{"compound": "Co4GeSi3", "space_group": "R3", "system": "ε_[0001] = +0.5%, uniaxial", "method": "GFN1-xTB (tight binding)", "softest optical mode frequency at q = 0 (negative if unstable) [cm-1]": 144.0}
{"compound": "MnZn3SeTe3", "space_group": "Amm2", "system": "under 1 GPa", "method": "DFT-PBEsol", "volume per atom [A^3/atom]": 26.3}
{"compound": "MnNiAlSn", "space_group": "F-43m", "method": "DFT-PBE", "average DOS within approximately ±0.2 eV of the Fermi level [states/eV per atom]": 0.684, "⟨v_F⟩ [10⁵ m/s]": 3.044, "near-E_F spin polarization [%]": -58.29, "highest spin moment of any atom [μB]": 3.246}
{"compound": "Au", "space_group": "I4/mmm", "method": "DFT (r2SCAN)", "average DOS within approximately ±0.2 eV of the Fermi level [states/eV per atom]": 0.268, "⟨v_F⟩ [10⁵ m/s]": 14.61, "second-order elastic constant C11 [GPa]": 138.7, "second-order elastic constant C12 [GPa]": 143.7, "second-order elastic constant C13 [GPa]": 143.8, "second-order elastic constant C33 [GPa]": 215.4}
{"compound": "IrCo2Pt", "space_group": "C2/m", "method": "PET-OMat-S (machine-learned potential)", "bulk modulus [GPa]": 183}
{"compound": "Sb3InO4S2", "space_group": "Amm2", "system": "under 8 GPa", "method": "revPBE", "average DOS within approximately ±0.2 eV of the Fermi level [states/eV per atom]": 0.052}
{"compound": "Sb4SSe2Te3", "space_group": "Cm", "system": "(001) in-plane biaxial strain of +2%", "method": "PBE+D3(BJ)", "first-shell Se bond distance (max.) [Å]": 3.013, "lattice strain perpendicular to the (001) planes [%]": -1.522}
{"compound": "w-BN", "space_group": "P63mc", "system": "+2% strain along [1-100], no Poisson relaxation", "method": "DFT (LDA)", "remark": "without LO-TO splitting", "highest optical phonon frequency at Γ [cm-1]": 1120, "experiment": "unstrained BN (hexagonal, AA' stacking, P63/mmc): highest zone-centre phonon 1366 cm⁻¹ (Raman spectroscopy)"}